Calculated properties

Hg8S5Te3 in P3m1, trigonal
functional: DFT (LDA)
calculated band gap: 0.00 eV

ε-dititanium nitride in P42/mnm, tetragonal, -2% biaxial strain in the (110) plane
functional: GFN1-xTB (tight binding)
strain energy E_s: 5.936 meV per atom
direction-averaged in-plane stress σ_ip (positive for tension): -3.900 GPa

PbSiO4 in P2/c, monoclinic
functional: DFT (r2SCAN)
bulk modulus B_0: 194 GPa

MgIn2O4 in R3m
functional: WC
calculated minimum vertical band gap: 1.254 eV

Be2Sn2P3As in C2, monoclinic
functional: DFT (PBEsol)
calculated band gap: 0.66 eV

PtPdSi in P4/nmm, tetragonal
functional: HISS+SOC
density of states within about 0.2 eV of the Fermi energy: 0.084 states/eV per atom

MgPb2S3 in P3m1
functional: DFT (LDA)
remark: doubtful: it includes the strain energy of another functional's geometry
E_f: -0.68 eV per atom

Sb4AlN5 in I-4m2, tetragonal
functional: DFT (r2SCAN)
remark: without LO-TO splitting
top zone-centre optical mode: 670 1/cm

K2ScF5 in P4/mmm, tetragonal
functional: hybrid DFT (HSE06)
remark: without LO-TO splitting
top zone-centre optical mode: 541 1/cm

LuOH in R-3m, rhombohedral
functional: MACE-MPA-0 (machine-learned potential)
Hill-averaged shear modulus G_H: 65.33 GPa
E_VRH: 164.4 GPa
elastic tensor component C11: 224.1 GPa
elastic tensor component C12: 98.75 GPa
elastic tensor component C13: 52.28 GPa
elastic tensor component C33: 181.6 GPa

Mg2ZnO3 in Immm, orthorhombic, +2.4% shear strain between [010] and [100]
functional: DFT (r2SCAN)
calculated minimum vertical band gap: 4.304 eV

Y2O3 (yttrium oxide) in C2/m, monoclinic
functional: r2SCAN+rVV10
V/N: 13.4 Å³/atom
lab value: Y2O3 (Ia-3): volume = 14.91 Å³/atom (diffraction)

Na2MgI4 in I4/mmm, tetragonal
functional: ωB97X
calculated band gap: 7.31 eV

CsLiS in R-3m, rhombohedral
functional: DFT (PBEsol)
remark: doubtful
hole effective mass (harmonic mean over directions): 2.138 m_e

TiSe2 (titanium diselenide) in Fd-3m, cubic
functional: DFT (LDA)
E_f: -1.13 eV per atom

Rb2NaInF6 in I4/m, tetragonal, +3.6% biaxial strain in the (110) plane, other dimensions held
functional: DFT (PBEsol)
calculated band gap: 5.22 eV